| formula | symmetry | case | theory | remark | result | experimental value |
|---|---|---|---|---|---|---|
| In₃BN₂P₂ | P-4m2 | -0.75% biaxial strain in the (001) plane | r2SCAN meta-GGA | - | lattice constant a 3.526 Å; lattice constant c 10.71 Å; density 5.554 g/cm³; mean distance to the nearest neighbour 2.127 Å; shortest distance from B to its first shell of neighbours 2.059 Å; longest distance from B to its first shell of neighbours 2.059 Å | - |
| intermetallic MoCuNi₂ | I4/mmm | on the lattice of MoPtNi2 | WC | - | density of states within about 0.2 eV of the Fermi level 1.234 states/eV per atom; mean Fermi velocity 1.809 10⁵ m/s; largest spin moment on one atom 0.001 μB | - |
| BiAgFr₂Br₅Cl | I4mm | - | PBE0-1/3 | - | calculated band gap 3.49 eV | - |
| potassium magnesium copper sulfide KMgCuS₂ | P2/c | - | r2SCAN meta-GGA | - | lattice constant a 7.121 Å; lattice constant b 5.381 Å; lattice constant c 6.437 Å; density 2.687 g/cm³; mean distance to the nearest neighbour 2.430 Å; β of the conventional cell 106.8 ° | - |
| intermetallic LaInAl | P6₃/mmc | - | optPBE-vdW | - | lowest optical phonon at the zone centre (negative if imaginary) 49.25 cm⁻¹ | - |
| InGa₃PBi₃ | Amm2 | - | TASK | - | density of states within about 0.2 eV of the Fermi level 0.113 states/eV per atom | - |
| CdIn2Se4 | P-42m | - | AM05 | doubtful | mean electronic relative permittivity 7.540; long-wavelength refractive index (mean over directions) 2.746 | - |
| intermetallic RuCo₅ | Cmmm | - | MACE-MPA-0 (machine-learned potential) | - | volume 11.5 Å³ per atom | - |
| ordered SrInP₀.₅As₀.₅ | P-6m2 | on the lattice of Sr2Au2PAs | r2SCAN meta-GGA | - | mean distance to the nearest neighbour 2.801 Å; mean distance from the In site to its 3 nearest neighbours 2.552 Å | - |
| PtZn2Ga | P4/mmm | - | PET-MAD-S 1.6 (machine-learned potential) | - | formation energy -0.33 eV per atom | - |
| intermetallic Cr₂Ga | I4/mmm | - | PET-OMat-S (machine-learned potential) | without LO-TO splitting | highest zone-center phonon frequency 305 cm⁻¹ | - |
| SiSeO | I2₁2₁2₁ | - | rSCAN | doubtful: it includes the strain energy of another functional's geometry | formation energy -1.64 eV per atom | - |
| AgInSn | Ima2 | - | DFT (PBEsol) | - | density of states within about 0.2 eV of the Fermi level 0.406 states/eV per atom | - |
| Ir7In | Fm-3m | - | DFT (PBEsol) | without LO-TO splitting | highest zone-center phonon frequency 233 cm⁻¹ | - |
| barium disulfide (BaS₂) | I4/mcm | - | SCAN | - | calculated band gap 1.73 eV | BaS2 (C2/c): optical gap = 2.7 eV (give or take 0.1, taken as an indirect gap, at room temperature, from a Tauc plot of transmittance, on a polycrystalline film) |
| ordered Sc₀.₈In₀.₂N | Immm | - | DFT (PBEsol) | - | transverse speed of sound in a polycrystal 5.185 km/s; elastic Debye temperature 757.1 K | - |